GGA-PBEsol predicts that ZnBe₂Se₂Te (I4̄m2, no. 119) has a ΔHf of -0.58 eV per atom.
r²SCAN predicts that Ga₃Pt₂Y (P6/mmm, no. 191) has a ΔHf of -0.87 eV per atom.
Experiment gives MoCaO4 (I41/a) a formation enthalpy of -1546 kJ/mol (tetragonal, 298 K). MS-PBEl predicts that scheelite-type MoCaO₄ has a ΔHf of -2.50 eV per atom.
optB88-vdW predicts that Ga₂ZnBaSi (I4̄m2, no. 119) (remark: doubtful: it includes the strain energy of another functional's geometry) has a ΔHf of -0.32 eV per atom.
SevenNet-l3i5 (machine-learned potential) gives CdCa₂O₃ (Immm, no. 71) a ΔHf of -2.09 eV per atom.
Experiment gives Sn2Sb2Se5 (phase not stated) a formation enthalpy of -338.6 kJ/mol, or -0.3899 eV/atom (298 K, EMF). LDA gives Sn2Sb2Se5 (Cm) a ΔHf of -0.26 eV per atom.
r²SCAN gives Ni₂ZrP₂ (P3̄m1, no. 164) a ΔHf of -1.01 eV per atom.
WC predicts that Zr8AgAuGa2 (P422) (remark: doubtful: it includes the strain energy of another functional's geometry) has a ΔHf of -0.32 eV per atom.
r²SCAN gives SnIn₇Au₄ (P4̄3m, no. 215) a ΔHf of -0.28 eV per atom.
r²SCAN predicts that Mg₅CaP₄ (P3̄m1, no. 164) has a ΔHf of -0.96 eV per atom.
In the lab, Sn2Pd (I41/acd) shows a formation enthalpy of -150 kJ/mol (at 300 K, by direct drop calorimetry). GGA-PBEsol gives Sn₂Pd (Fm3̄m, no. 225) a ΔHf of -0.43 eV per atom.
r²SCAN predicts that Li2AuI (Fm-3m) has a ΔHf of -0.65 eV per atom.
SevenNet-0+D3(BJ) (machine-learned potential) gives Hg₄CsP₂As (P4/mmm, no. 123) a ΔHf of 0.07 eV per atom.
GGA-PBEsol gives Zn₃BeSe₂STe (Cm, no. 8) a ΔHf of -0.62 eV per atom.
r²SCAN+rVV10 gives Ti3Ir2NiGa3 (P-62m) a ΔHf of -0.83 eV per atom.
PBEsol+SOC gives Rb₃FrI₄ (Cmmm, no. 65) (remark: doubtful: it includes the strain energy of another functional's geometry) a ΔHf of -1.61 eV per atom.
r²SCAN gives Hg₂Cd₃SSe₄ (R3m, no. 160) a ΔHf of -0.56 eV per atom.
GGA-PBEsol predicts that FeEuGe₃ (I4mm, no. 107) has a ΔHf of -0.50 eV per atom.
SCAN predicts that SrGeSn₂O₆ (Imm2, no. 44) (remark: doubtful: it includes the strain energy of another functional's geometry) has a ΔHf of -1.99 eV per atom.
AM05 predicts that Ba₆STeSe₄ (C2/m, no. 12) (remark: doubtful: it includes the strain energy of another functional's geometry) has a ΔHf of -1.99 eV per atom.
r²SCAN+D3(BJ) gives NaAlP2Se6 (C2) a ΔHf of -0.60 eV per atom.
vdW-DF3-opt2 predicts that Mg₂SrBa (P4/mmm, no. 123) has a ΔHf of -0.09 eV per atom.
LDA predicts that ZrSn₃Se₈ (P3̄m1, no. 164) (remark: doubtful: it includes the strain energy of another functional's geometry) has a ΔHf of -0.58 eV per atom.
mBEEF gives Mg₄SrK (F4̄3m, no. 216) a ΔHf of 0.06 eV per atom.